First-principles data

Within PBE+D3(BJ), a sheet of MoPBr in R3m (2 layers) (remark: doubtful) is found to have a work function of 3.51 eV.

Within LDA, the (111) surface of fluorite-type PtSn2 in Fm-3m (11.3 Å film) is found to have a surface energy of 0.70 J/m².

Within vdW-DF-C09, Hf3ZrO8 in Amm2, No. 38 is found to have a calculated widest gap near the Fermi level of 4.322 eV and a calculated gap between filled and empty levels of 4.322 eV.

K2WO4 (potassium orthotungstate) in C2/m, No. 12 was studied in r2SCAN, where its volume equals 18.3 Å³ per atom. Experimentally, it has a volume of 18.36 Å³/atom (diffraction).

The (100) surface of In2GaAs3 in Imm2, No. 44 (film 8.5 angstroms in thickness) was studied in PBE, where its electron affinity equals 4.05 eV.

The (11-20) surface of rhombohedral germanium(II) telluride (film 8.3 angstroms in thickness) was studied in HSE06@PBE, where its ionization potential equals 4.71 eV.

A nanosheet of CuSe (cupric selenide) in Pmmn, No. 59 (3-layer stack) was studied in PBE+D3(BJ), where its mean distance to the nearest neighbour equals 2.411 Å, its height between the outermost atoms equals 16.44 Å and its mean spacing of the layers equals 6.357 Å.

The (100) surface of Fe2AlB2 MAB phase (film 5.8 angstroms in thickness) was studied in PBEsol, where its net moment equals 0.44 μB per atom.

Within LDA, SnSi2C3 in Imm2, No. 44 is found to have a calculated band gap of 0.00 eV.

Magnesium substituting for sodium in Na2PdC2 in P-3m1, No. 164 (biaxially strained by -1.2% in the ordered crystal's own (0001) plane, 1 out of 12) was studied in PBEsol, where its lattice constant a equals 4.405 Å, its lattice constant c equals 5.210 Å, its mean distance from the doped site to its 3 nearest neighbours equals 2.360 Å and its change in volume per atom equals -0.281 %.

A neutral gallium vacancy (site 4 of 4) in GaAlN2 in Pm, No. 6 (periodic cell with 32 atoms) was studied in PBEsol, where its mean outward shift of the defect site's first shell of neighbours equals 0.181 Å and its largest shift of a host atom equals 0.207 Å.

Within PBE, CaPbTi2O5S in Amm2 (remark: doubtful) is found to have a mean electron mass of 1.00 electron masses.

Within LDA, SnPbS2 in P4/mmm, No. 123 is found to have a highest zone-centre vibration of the computed cell of 143.6 cm⁻¹.

The (010) surface of Ta2O5 (ditantalum pentoxide) in Cmmm, No. 65 (film 6.5 angstroms in thickness) was studied in PBEsol, where its mean distance to the nearest neighbour equals 1.926 Å, its distance between the film's outermost nuclei equals 4.518 Å and its shortest distance between two atoms equals 1.879 Å.

The (11-20) surface of WSiC2 in P3m1, No. 156 (film 7.7 angstroms in thickness) was studied in PBE, where its work function equals 4.57 eV.

Within MACE-MPA-0 (machine-learned potential), Co2AlSi2 in P-3m1, No. 164 is found to have a volume of 12.4 Å³ per atom.

A neutral Te-on-Cd antisite in CdHgTe2 in R3m (28-atom cell) was studied in PBE (remark: doubtful), where its net spin moment of the cell equals 0.248 μB and its largest spin moment on one atom equals 0.062 μB.

CaGaGe in P63/mmc, No. 194 was studied in PBEsol, where its lattice constant a equals 4.221 Å and its lattice constant c equals 16.87 Å. Experiment gives CaGaGe (P63/mmc) a = 4.225, c = 17.315 Å (diffraction).

Within TPSS, the (010) surface of In2Ga2AlP5 in Imm2, No. 44 (film 6.0 angstroms in thickness) (remark: doubtful: it includes the strain energy of another functional's geometry) is found to have a surface energy of 0.73 J/m².

Within rev-vdW-DF2, the (100) surface of zhangpeishanite (BaFCl) (film 8.9 angstroms in thickness) is found to have a calculated smallest direct gap of 4.896 eV.

Sc2AlInN4 in Cm was studied in PBE, where its hole mass (harmonic mean over directions) equals 0.504 m_e, its shear modulus (Hill average) equals 122.1 GPa, its Young's modulus (Hill average) equals 302.6 GPa, its highest zone-centre vibration of the computed cell equals 630.5 cm⁻¹, its energy of mixing from Sc3InN4 and Al3InN4 in the C2/m structure equals 42.74 meV/atom and its Poisson's ratio (Hill average) equals 0.239.

Within LDA, a nanosheet of BiSb3O4Br4 (remark: doubtful) is found to have an ionization potential of 6.73 eV.

Within rev-vdW-DF2, a neutral tellurium vacancy in α-molybdenum(IV) telluride (-2% biaxial (0001) strain, 24-atom supercell, Te-rich conditions) is found to have a defect formation energy of 2.55 eV.

Tellurium substituting for antimony in zinc-blende gallium(III) antimonide in F-43m, No. 216 (substituted fraction x = 1/16) was studied in MACE-MPA-0 (machine-learned potential), where its substitution energy equals -0.22 eV.

The (11-20) surface of Al2AsBi in P3m1 (10.7 Å film) was studied in AM05 (remark: doubtful: it includes the strain energy of another functional's geometry), where its surface energy equals 0.39 J/m².

La9Pd2Pt4 in P1, No. 1 was studied in r2SCAN, where its energy of formation equals -0.95 eV per atom.

The (10-10) surface of NiAs-type vanadium monophosphide (film 10.7 angstroms in thickness) was studied in rVV10 (remark: doubtful: it includes the strain energy of another functional's geometry), where its surface energy equals 1.75 J/m².

Within PBEsol, neutral palladium on the tellurium site in Pd2TeSe3 in P21, No. 4 (24-atom supercell, referenced to the pure elements) (remark: doubtful: it includes the strain energy of another functional's geometry) is found to have a defect formation energy of 1.83 eV.

The (110) surface of zinc-blende SiGe in F-43m (11.7 Å film, hydrogen-capped) was studied in r2SCAN, where its calculated smallest direct gap equals 1.215 eV.

Within PBE+D3(BJ), Sb4S3Te3 in Cm is found to have a mean spacing of the layers of 9.720 Å.

Y2Sc5InN8 in Cmmm, No. 65 was studied in PBEsol, where its shear modulus (Hill average) equals 134.6 GPa, its Young's modulus (Hill average) equals 328.0 GPa and its Poisson's ratio (Hill average) equals 0.219.

Within rVV10, the (11-20) surface of CuPt-ordered InAlP2 (film 12.1 angstroms in thickness) is found to have an electron affinity of 4.21 eV.